DFT results

When Ga₅AlN₆ (P3m1, #156) is calculated with HSE06+D3(BJ)-ATM, the calculated band gap is 3.45 eV.
We ran DFT (PBEsol) on LiTaO3 (R-3c) (at 4 GPa) (remark: doubtful) and found that its conduction-band effective mass is 0.64 m_0.
When Mg2PH (P-6m2) (at 6 GPa) is calculated with DFT (PBEsol), the calculated band gap is 1.06 eV.
We ran SevenNet-0 (machine-learned potential) on Hg₂SSe (P4/mmm, #123) (remark: without LO-TO splitting) and found that its ω_max(Γ) is 174 cm-1.
We ran DFT (PBE) on TiVP₄O₁₄ (P1, #1) (biaxial ε∥ = +1%, (001) plane) and found that its V/N is 13.5 Å³ per atom.
When Pb₃S₂Se (P3̄m1, #164) is calculated with PET-MAD-S 1.6 (machine-learned potential), the VRH shear modulus G is 25.54 GPa, the isotropic Young's modulus in the Voigt–Reuss–Hill (VRH) scheme is 66.07 GPa, the elastic stiffness constant C11 is 86.32 GPa, the elastic stiffness constant C12 is 30.89 GPa, the elastic stiffness constant C13 is 43.10 GPa and the elastic stiffness constant C33 is 72.72 GPa.
We ran r2SCAN meta-GGA on Zn₂AsI (P6̄m2, #187) (0.5 GPa) and found that its D(EF) is 0.168 states/eV per atom and its mean Fermi velocity ⟨vF⟩ is 5.418 10⁵ m/s.
When K₅NaSe₃ (P6̄2m, #189) is calculated with PET-OMAD-S (machine-learned potential), the min. optical phonon freq. at Γ (imag. as negative) is -31.00 cm-1.
We ran PBE+U on Na2LiVO3 (Pnnm) and found that its ΔEf is -1.95 eV per atom.
We ran PBEsol+D3 on MgZnO₂ (I4₁/amd, #141) (uniaxial strain ε = +1% along [100]) and found that its calculated minimum direct band gap is 3.216 eV. When MgZnO2 (alloy, P63mc) is measured, the band gap is 4.5 eV (film).
When a sheet of HSnPS3 is calculated with DFT (PBEsol), the IP is 5.77 eV.
When iron hemiboride (I4/mcm, #140) is calculated with DFT (PBEsol), the density of states within about 0.2 eV of the Fermi energy is 0.840 states/eV per atom, the DOS spin polarization near EF is -11.56 % and the largest on-site spin moment is 1.681 μB. When Fe2B (I4/mcm) is measured, the ordered moment is 1.9 μB (tetragonal CuAl2-type, for Fe).
We ran DFT-LDA on CsBa2PI2 (P-6m2) and found that its V/N is 40.7 Å³ per atom.
When a sheet of SbNbC2 (+2.4% uniaxial strain in its plane, at right angles to a shortest lattice vector, other dimensions held) is calculated with DFT (PBEsol) (remark: doubtful), the IP is 5.78 eV.
When BiSi₃ (Im3̄m, #229) (biaxial ε∥ = +2%, (001) plane) is calculated with WC, the density of states within about 0.2 eV of the Fermi energy is 0.558 states/eV per atom, the ΔE vs. the undeformed cell is 10.34 meV atom⁻¹ and the mean in-plane stress (negative in compression) is 3.822 GPa.
When Na₂YS₂F (Cmmm, #65) is calculated with DFT (PBEsol), the VRH shear modulus G is 27.57 GPa, the isotropic Young's modulus in the Voigt–Reuss–Hill (VRH) scheme is 70.73 GPa, the Poisson's ratio (Voigt–Reuss–Hill average) is 0.283, the speed of sound (longitudinal, polycrystalline) is 5.688 km s⁻¹ and the speed of sound (shear waves, polycrystal) is 3.130 km s⁻¹.
We ran DFT-LDA on MnP-type nickel monosilicide (Pnma, #62) and found that its density of states within about 0.2 eV of the Fermi energy is 0.252 states/eV per atom.
When a sheet of BN is calculated with r2SCAN+D3(BJ)-ATM, the calculated band gap is 5.23 eV.
We ran DFT-LDA on GeS (Cmcm) and found that its V/N is 18.4 Å³ per atom. When GeS (Pnma) is measured, the volume is 20.48 Å³/atom (diffraction).
We ran MACE-MPA-0 (machine-learned potential) on Sr7CaSn8O24 (Pm-3m) and found that its min. optical phonon freq. at Γ (imag. as negative) is -185.8 cm-1.
When HfMoN₂ (P3̄m1, #164) is calculated with r2SCAN+rVV10 (remark: doubtful), the mean Fermi velocity ⟨vF⟩ is 3.613 10⁵ m/s.
When Hf₂NbCN₂ (I4mm, #107) is calculated with DFT (PBEsol), the density of states within about 0.2 eV of the Fermi energy is 0.290 states/eV per atom, the ħω_p (directional average) is 6.771 eV, the intraband plasma frequency ωp (E ∥ ab) is 7.843 eV, the Drude ħω_p (c-axis component) is 3.813 eV, the orientationally averaged ρλ figure of merit is 8.821 10⁻¹⁶ Ω m² and the in-plane ρ0 × λ (⊥ c) is 6.815 10⁻¹⁶ Ω m².
When Cd₄S₂SeTe (Cmmm, #65) is calculated with PET-OMAD-S (machine-learned potential), the bulk modulus B is 67 GPa.
We ran DFT (PBE) on Pb₃CdSSe₃ (R3m, #160) (biaxial ε∥ = -2%, (0001) plane) and found that its conduction-band effective mass is 0.21 m_0.
We ran MACE-MPA-0 (machine-learned potential) on La₂RuAlO₆ (I4/m, #87) (uniaxial strain ε = -1.2% along [001]) and found that its V/N is 11.9 Å³ per atom.
We ran PBEsol+D3 on BeZn₃S₄ (P3m1, #156) (biaxial ε∥ = -1%, (112̄0) plane) and found that its conduction-band effective mass is 0.21 m_0.
When Mg₅Co₉Sb₇ (P6̄, #174) is calculated with r2SCAN meta-GGA, the density of states within about 0.4 eV of the Fermi energy is 0.763 states/eV per atom.
When MnPtPdNi (Pmmm, #47) is calculated with DFT (PBEsol), the longest Pd bond length in the first coordination shell is 2.689 Å.
We ran DFT (PBE) on CoAuCu₂Sn₄ (P2/m, #10) (remark: doubtful: it includes the strain energy of another functional's geometry) and found that its ΔEf is -0.03 eV per atom.
We ran r2SCAN meta-GGA on a two-dimensional (2D) nanosheet of cadmium diiodide (in-plane strain: +1%, biaxial) and found that its mean nearest-neighbor separation is 3.023 Å, its out-of-plane distance between the outermost atoms is 3.401 Å, its shortest I nearest-neighbour distance is 3.023 Å and its longest I bond length in the first coordination shell is 3.023 Å.
We ran SevenNet-l3i5 (machine-learned potential) on InBN2 (P3m1) and found that its min. optical phonon freq. at Γ (imag. as negative) is 174.6 cm-1.
When TiIrCo₂ (P4/mmm, #123) is calculated with DFT (PBEsol), the Debye temperature ΘD from the average sound velocity is 491.2 K.